Q: What does PBE give for VTiNb2O8 (Cm) (-2.4% biaxial strain in the (001) plane, other dimensions held)?
A: The magnetic moment per atom is 0.17 μB/atom.

Task: estimate the PET-MAD-S 1.6 (machine-learned potential) result for gray Se (remark: without LO-TO splitting).
Answer: highest Γ-point phonon frequency 235 cm-1
Experimentally, it has a highest zone-centre phonon of 233 cm⁻¹ (trigonal, vibrational spectroscopy).

Q: What does PBEsol give for CoCdO2 (R-3m) (+1.2% biaxial strain in the (0001) plane)?
A: The lattice parameter along the a axis is 3.102 Å, the c-axis lattice parameter is 15.88 Å, the mass density is 7.658 g cm⁻³, the ⟨dNN⟩ is 2.180 Å, the shortest bond length from O to its first coordination sphere is 2.129 Å and the longest O–neighbour distance in the first coordination sphere is 2.333 Å.

Task: estimate the PBE result for Al6GaSb7 (I-4m2) (-0.5% biaxial strain in the (001) plane).
Answer: mh* (harmonic average over directions) 0.162 m_0

Task: estimate the PBE result for GdLaO2S (P3m1) (+1.5% uniaxial strain along [11-20]).
Answer: average volume per atom 18.7 Å3/atom

Task: estimate the PBE result for NiAuCo2As2 (P-62m).
Answer: formation energy 0.15 eV per atom

Q: What does PET-OMat-S (machine-learned potential) give for Ni2PtRuGe4 (Pm) (remark: without LO-TO splitting)?
A: The highest Γ-point phonon frequency is 258 cm-1.

Q: What does RPBE give for FeRhPtAl (Pmmm)?
A: The calculated electronic band gap is 0.00 eV.

Task: estimate the PET-MAD-S 1.6 (machine-learned potential) result for PbC (P63/mmc).
Answer: average volume per atom 16.9 Å3/atom

Task: estimate the optB88-vdW result for Ga3InSeS3 (P3m1) (-0.8% biaxial strain in the (0001) plane).
Answer: calculated lowest direct bandgap 0.981 eV

Q: What does SevenNet-l3i5 (machine-learned potential) give for Ru2BiKO6 (Imm2)?
A: The formation energy is -1.07 eV per atom.

Q: What does GFN1-xTB (tight binding) give for In8P3As5 (Amm2)?
A: The lowest zone-center optical phonon frequency (negative if imaginary) is 14.81 cm-1.